MS-PBEl gives Ir2Pt7 in P-31m a calculated E_g of 0.00 eV.
MACE-MPA-0 (machine-learned potential) predicts that Tl2IrBr5 in P4/mmm has a lowest zone-center optical phonon frequency (negative if imaginary) of -53.50 1/cm.
PBEsol gives Rh2Al2Si in P-3m1 (remark: without LO-TO splitting) a highest phonon wavenumber at q = 0 (without LO–TO splitting) of 352 1/cm.
PBEsol+DMFT predicts that WCo3 in R-3m has a largest local d moment surviving at long times in the paramagnet of 0.234 Bohr magnetons, a maximum instantaneous local moment of a d shell of 1.463 Bohr magnetons and a quasi-particle mass in units of the bare band mass of 1.501.
PBEsol predicts that Na4GaI5 in C2/m (remark: doubtful) has an average electron effective mass of 0.51 m_e.
HSE06 gives InHOSe in P2_1/m a calculated E_g of 1.77 eV.
MACE-MPA-0 (machine-learned potential) gives TaNb2CN2 in P-3m1 an elastic stiffness coefficient c44 of 133.2 GPa, a Poisson's ratio (Voigt–Reuss–Hill average) of 0.382, a polycrystalline longitudinal elastic wave velocity v_l of 6.674 km s⁻¹, a transverse elastic wave velocity in the polycrystal of 2.921 km s⁻¹ and an elastic-constant Debye temperature T_D of 440.0 K.
PBEsol predicts that Cu3SbS4 in P-43m (-1% biaxial strain in the (110) plane) has a cell volume per atom of 19.0 A^3/atom. In experiments on unstrained Cu3SbS4 (I-42m), the volume is 19.49 Å³/atom (diffraction).
HSE06 predicts that HfCoSi in R-3m (on the lattice of VCoSi) has a density of states within about 0.2 eV of the Fermi energy of 0.282 states/eV per atom.
DSH predicts that AsCl3 in R-3 (at 2 GPa) has a calculated min. direct gap of 5.986 eV.
CHGNet 0.3.0 (machine-learned potential) gives a nanosheet of ZrSiTe (+1% uniaxial strain along a shortest lattice vector) an E_strain of 1.343 meV/atom and a uniaxial stress (tension positive) of 1.392 N/m.
PET-MAD-S 1.6 (machine-learned potential) predicts that Fr2NiH4 in I4/mmm (on the lattice of Fr2PtH4) has an elastic stiffness coefficient c44 of 3.69 GPa, a Poisson's ratio (Voigt–Reuss–Hill average) of 0.272, a polycrystalline longitudinal elastic wave velocity v_l of 1.878 km s⁻¹, a transverse elastic wave velocity in the polycrystal of 1.051 km s⁻¹ and an elastic-constant Debye temperature T_D of 115.4 K.